Calculated properties

HSE06@PBE predicts that CsTaS3 (P63mc) (+2% biaxial strain in the (0001) plane, other dimensions held) has a computed band gap of 1.35 eV.

r2SCAN predicts that ordered W0.75Mo0.25 (Cmmm) has a volume of 15.9 Å³/atom.

RPBE predicts that Sn2Pd3Co3 (R3m) has a magnetic moment of 0.53 μB/atom.

PET-OMat-S (machine-learned potential) predicts that MoHfTi2C4 (P2/m) has a lowest optical phonon at the zone centre (negative if imaginary) of 129.7 cm⁻¹.

PET-MAD-S 1.6 (machine-learned potential) gives ordered AgGaSe0.5Te1.5 (Fmm2) a lowest optical phonon at the zone centre (negative if imaginary) of -55.36 cm⁻¹.

PBEsol predicts that antifluorite Mg2Sn (Fm-3m) has a longitudinal speed of sound in a polycrystal of 4.753 km/s, a transverse speed of sound in a polycrystal of 2.791 km/s and an elastic Debye temperature of 313.2 K. As measured, it has a Debye temperature of 340 K (from elastic constants, from measured elastic constants).

rev-vdW-DF2 predicts that MgSnO3 (R3m) (+2% biaxial strain in the (0001) plane) has a lowest optical phonon at the zone centre (negative if imaginary) of 42.53 cm⁻¹.

RPBE predicts that magnesium germanium nitride (P3m1) has a volume of 12.9 Å³/atom.

PBEsol predicts that Ge2Si (C2/m) (remark: without LO-TO splitting) has a highest zone-center phonon of 462 cm-1.

PBEsol+D3(BJ) gives InGaAsSb (Pmm2) (+3% biaxial strain in the (001) plane) a lowest optical phonon at the zone centre (negative if imaginary) of 45.24 cm⁻¹.

GW (G0W0 from PBEsol) gives ordered GaP0.5As0.5 (Pmn21) (+2% biaxial strain parallel to (001)) a computed smallest direct gap of 1.544 eV. Measurements on GaP0.5As0.5 (alloy, F-43m) find a smallest direct gap of 2.04 eV (polycrystal, 1e+17 carriers per cm³, 300 K, electroreflectance).

r2SCAN gives Nb5N6 (P63/mcm) (+2% biaxial strain parallel to (11-20)) a volume of 11.4 Å³/atom. In the lab, unstrained Nb5N6 (P63/mcm) shows a volume of 11.02 Å³/atom (diffraction).